DFT results

* HfNiSi3 (space group Cmmm): r2SCAN+rVV10 volume 14.6 Å³ per atom
* tetragonal SnHf3O8 (space group No. 115): SevenNet-l3i5 (machine-learned potential) volume 11.5 Å³ per atom
* Ta2Ni3 (space group P4/nmm), -1% biaxial strain in the (001) plane: r2SCAN volume 13.3 Å³ per atom
* tetragonal RuSc2Mg (space group No. 123): r2SCAN volume 20.2 Å³ per atom
* Zn4Cd6SeSTe8 (space group P1), +1% biaxial strain in the (001) plane: PBEsol volume 30.2 Å³ per atom
* orthorhombic cobalt digermanide (space group No. 64), uniaxial strain ε = +1% along [100]: CHGNet 0.3.0 (machine-learned potential) volume 14.7 Å³ per atom
* monoclinic SnTiS2Se2 (space group No. 8): r2SCAN+D3(BJ) volume 23.0 Å³ per atom
* As2Se3 (space group P-3m1): rev-vdW-DF2 volume 23.6 Å³ per atom; vs expt.: As2Se3 (P21/c): volume 25.93 Å³/atom (diffraction)
* orthorhombic GaAlHf6N2 (space group No. 38), uniaxial strain ε = +0.8% along [001]: r2SCAN volume 16.4 Å³ per atom
* monoclinic V2LiNaSe3S (space group No. 12), biaxially strained by +3% in the (001) plane: HSE06 volume 17.7 Å³ per atom
* orthorhombic SnIrCuSe4 (space group No. 74): PBEsol volume 21.5 Å³ per atom
* orthorhombic PbCu2S2Te (space group No. 44), P = 1 GPa: r2SCAN (remark: doubtful: it relaxed to a cell whose proportions differ from the given one's by over 8%) volume 23.2 Å³ per atom
* tetragonal ZrBa2S2Te2 (space group No. 139): mBEEF volume 32.4 Å³ per atom
* tetragonal CaGeTe2 (space group No. 123): PET-OMAD-S (machine-learned potential) volume 28.6 Å³ per atom
* monoclinic Ga4Se3S (space group No. 6): r2SCAN+D3(BJ)-ATM volume 24.0 Å³ per atom
* tetragonal SrTe3 (space group No. 113), P = 1 GPa: r2SCAN volume 32.7 Å³ per atom